Simulation summary

rhombohedral Ba$_{2}$MgN$_{6}$C$_{6}$O$_{6}$ (R$\bar{3}$)
functional: DFT (PBEsol)
remark: without LO-TO splitting
highest phonon wavenumber at q = 0 (without LO–TO splitting): 1550 cm-1

orthorhombic MgGeF$_{4}$ (Amm2)
functional: LDA+SOC
hole effective mass (harmonic mean over directions): 2.105 mₑ

tetragonal Ti$_{2}$W (I4/mmm), +3% biaxial strain in (001), no Poisson relaxation
functional: vdW-DF2
average DOS within approximately ±0.2 eV of the Fermi level: 1.976 states/eV per atom
average band velocity magnitude at E$_{F}$: 2.263 10⁵ m/s
strain energy: 26.21 meV atom⁻¹
mean biaxial stress (tension positive): 7.954 GPa

monoclinic InAlBP$_{3}$ (Cm), +2.4% uniaxial deformation along [010], cell otherwise fixed
functional: hybrid DFT (HSE06)
calculated direct band gap: 1.478 eV

hexagonal Hf$_{2}$GeN (P6$_{3}$/mmc), (0001) plane strained biaxially by -2.4%
functional: DFT (PBEsol)
average DOS within approximately ±0.2 eV of the Fermi level: 0.331 states/eV per atom
strain energy: 12.66 meV atom⁻¹
mean biaxial stress (tension positive): -6.010 GPa

cubic Y$_{3}$ScO (Pm$\bar{3}$m)
functional: DFT (r2SCAN)
ΔH$_{f}$: -1.21 eV per atom

cubic Mo$_{6}$ZnSi (Pm$\bar{3}$)
functional: PET-MAD-S 1.6 (machine-learned potential)
shear modulus (VRH average): 118.1 GPa
polycrystalline Young's modulus (Hill): 294.6 GPa
elastic stiffness coefficient c$_{11}$: 433.4 GPa
elastic stiffness coefficient c$_{12}$: 74.86 GPa
elastic stiffness coefficient c$_{44}$: 88.73 GPa
Hill-averaged Poisson ratio: 0.247

tetragonal Ba$_{2}$HfS$_{2}$Se$_{2}$ (I4/mmm), (001) plane strained biaxially by +1.2%
functional: SG4
frequency of the lowest Γ-point optical mode (negative values denote imaginary frequencies): 52.83 cm-1

orthorhombic ZrIrCu (Cmcm), pressure: 5 GPa
functional: hybrid DFT (HSE06)
mean atomic volume: 15.9 A^3/atom

monoclinic TaNbSi$_{3}$As (Cm), using the TaNbAsP$_{3}$ cell parameters
functional: hybrid DFT (HSE06)
average DOS within approximately ±0.2 eV of the Fermi level: 0.481 states/eV per atom

monoclinic Si$_{2}$TeS$_{3}$ (C2)
functional: DFT (PBEsol)
hole effective mass (harmonic mean over directions): 1.251 mₑ
shear modulus (VRH average): 16.21 GPa
polycrystalline Young's modulus (Hill): 39.60 GPa
max. Γ phonon freq. (computed cell): 518.7 cm-1
energy relative to the composition-weighted average of SiS$_{2}$ and SiTe$_{2}$ in their I$\bar{4}$2d forms: 26.71 meV atom⁻¹
Hill-averaged Poisson ratio: 0.222

hexagonal CuAg (P$\bar{6}$m2)
functional: hybrid DFT (HSE06)
average DOS within approximately ±0.2 eV of the Fermi level: 0.247 states/eV per atom
average band velocity magnitude at E$_{F}$: 14.05 10⁵ m/s
shear modulus (VRH average): 32.70 GPa
polycrystalline Young's modulus (Hill): 88.64 GPa
elastic stiffness coefficient c$_{11}$: 156.8 GPa
elastic stiffness coefficient c$_{12}$: 94.07 GPa

chalcopyrite copper indium sulfide, (001) plane strained biaxially by -3%
functional: DFT (PBEsol)
strain energy: 8.912 meV atom⁻¹
mean biaxial stress (tension positive): -2.343 GPa

trigonal Cd$_{2}$HgZnTe$_{4}$ (P3m1)
functional: rMS-RPBEl
hole effective mass (harmonic mean over directions): 0.092 mₑ

PbHgTe2 (Pmn21), at 1 GPa
functional: OFR2
calculated E$_{gap}$: 0.00 eV

monoclinic Li$_{2}$HgSiS$_{2}$Se$_{2}$ (C2)
functional: DFT (LDA)
mean atomic volume: 21.1 A^3/atom

tetragonal Ta$_{3}$In (P4/mmm), (100) plane strained biaxially by -2.4%
functional: PET-MAD-S 1.6 (machine-learned potential)
remark: without LO-TO splitting
highest phonon wavenumber at q = 0 (without LO–TO splitting): 184 cm-1

CaLaAuIn (F-43m)
functional: hybrid DFT (HSE06)
remark: without LO-TO splitting
highest phonon wavenumber at q = 0 (without LO–TO splitting): 166 cm-1

rhombohedral InGa$_{4}$N$_{3}$As$_{2}$ (R3m)
functional: DFT (LDA)
average DOS within approximately ±0.2 eV of the Fermi level: 0.119 states/eV per atom

RuSi2Al6 (P-62m)
functional: hybrid DFT (HSE06)
average DOS within approximately ±0.2 eV of the Fermi level: 0.235 states/eV per atom

cubic calcium gallate (Fd$\bar{3}$m)
functional: BEEF-vdW
calculated E$_{gap}$: 2.69 eV

monoclinic HgZnCdSe$_{3}$ (Cc), ε_[010] = -1%, uniaxial
functional: DFT (r2SCAN)
frequency of the lowest Γ-point optical mode (negative values denote imaginary frequencies): 26.09 cm-1

monoclinic Mg$_{3}$Ta$_{2}$NbN$_{6}$ (C2/m)
functional: TM
average DOS within approximately ±0.4 eV of the Fermi level: 0.311 states/eV per atom

cubic Sc$_{3}$TlC (Pm$\bar{3}$m)
functional: PET-OMAD-S (machine-learned potential)
mean atomic volume: 18.2 A^3/atom

cubic YNi$_{4}$In (F$\bar{4}$3m)
functional: hybrid DFT (HSE06)
Hill-averaged Poisson ratio: 0.332
polycrystalline longitudinal sound velocity: 4.985 km s⁻¹
aggregate shear-wave velocity V$_{S}$: 2.499 km s⁻¹
θ$_{D}$ from elastic constants: 344.2 K

tetragonal Cu$_{2}$InGaS$_{4}$ (I$\bar{4}$)
functional: hybrid DFT (HSE06)
frequency of the lowest Γ-point optical mode (negative values denote imaginary frequencies): 74.51 cm-1

AlGa3O4F4 (P-6m2)
functional: DFT (r2SCAN)
bulk modulus K: 172 GPa

tetragonal Pt$_{2}$AuAg$_{3}$ (P4/mmm), pressure: 3 GPa
functional: vdW-DF-C09
average DOS within approximately ±0.2 eV of the Fermi level: 0.445 states/eV per atom

BaSBr (Immm)
functional: PET-OMAD-S+D3(BJ) (machine-learned potential)
bulk modulus K: 28 GPa

B2 ruthenium aluminide (Pm$\bar{3}$m)
functional: rev-vdW-DF2
mean atomic volume: 13.4 A^3/atom
experiment: volume = 13.39 Å³/atom (diffraction)

tetragonal NaScW$_{2}$O$_{8}$ (I$\bar{4}$)
functional: DFT (PBEsol)
remark: doubtful: the cell is unstable against strain in DFT
elastic stiffness coefficient c$_{11}$: 167.2 GPa
elastic stiffness coefficient c$_{12}$: 78.17 GPa
elastic stiffness coefficient c$_{13}$: 59.15 GPa
elastic stiffness coefficient c$_{33}$: 136.6 GPa
elastic stiffness coefficient c$_{44}$: 19.18 GPa

rhombohedral In$_{2}$Al$_{3}$P$_{2}$As$_{3}$ (R3m)
functional: DFT (LDA)
calculated E$_{gap}$: 0.69 eV